At the r2SCAN+U level, V2TiO4 in P2/m shows a net magnetic moment μ of 0.00 μB/atom.
At the r²SCAN level, TiW3Si2 in Fmm2 shows a net magnetic moment μ of 0.00 μB/atom.
At the GGA-PBEsol level, Cu5Co3 in R-3m shows a G of 80 GPa and a Young's modulus of 210 GPa.
According to a photovoltaic cell's simulation (drift-diffusion, with HSE06's gap and AMSET on r2SCAN's bands), chalcopyrite AlCuSe2 in I-42d (light: 450, lifetime: 1, gap: HSE06, bands: semilocal) has an optical-to-electrical conversion efficiency under 450 nm laser irradiation of 58.0 %, a Voc (450 nm laser) of 1.85 V, a short-circuit current density Jsc normalized to laser irradiance at 450 nm of 360 mA/W and a fill factor (FF) under a 450 nm laser of 87 %.
According to r2SCAN+U, Cu8GeSi3O16 in C222 has a maximum on-site magnetic moment of 0.71 μ_B, a saturation magnetic polarisation Js of 0.00 T and an energy gain of the FM state over the most stable alternative spin configuration of -10 meV per magnetic atom.
At the r²SCAN level, CaSr2Si2O7 in P-421m shows an incompressibility of 71 GPa.
According to r2SCAN+rVV10, Te2S5 in P212121 has an average volume per atom of 25.2 Å³ per atom.
At the r²SCAN level, Mn3CoPd2 in P4/mmm shows a theoretical density of 8.65 g/cm^3, an E_compound − E_competing phases of 63 meV atom⁻¹, a cohesive energy of 4.13 eV atom⁻¹ and a Fermi-level density of states of 0.21 per eV per atom.
According to r²SCAN, MgSrOS in Cmcm has a net magnetic moment μ of 0.00 μB/atom.
At the r²SCAN level, MnFeSe2 in I-42d shows an incompressibility of 55 GPa.
At the r²SCAN level, Ti8ZrK9Te18 in C2 shows a theoretical density of 4.67 g/cm^3, an E_compound − E_competing phases of 21 meV atom⁻¹, a cohesive energy of 3.60 eV atom⁻¹ and a Fermi-level density of states of 0.09 per eV per atom.
Experimentally, Al2MgS4 (Pnma) has a band gap of 4.14 eV (single crystal, 300 K, optical energy gap). According to r2SCANh, Al2MgS4 in I-4 has a theoretical band gap Eg of 4.45 eV.
At the r2SCAN+U level, TiPdO3 in R-3 shows a heat of formation of -2.03 eV atom⁻¹.
According to r2SCAN+U+rVV10, Mn2VO9P2 in I4cm has an incompressibility of 58 GPa.
According to r2SCAN+rVV10, CdNa2Te2 in Ibam has an incompressibility of 22 GPa.
According to r²SCAN, Mg4Si in P-421c has a theoretical density of 1.92 g/cm^3, an E_compound − E_competing phases of 204 meV atom⁻¹, a cohesive energy of 2.22 eV atom⁻¹ and a Fermi-level density of states of 0.39 per eV per atom.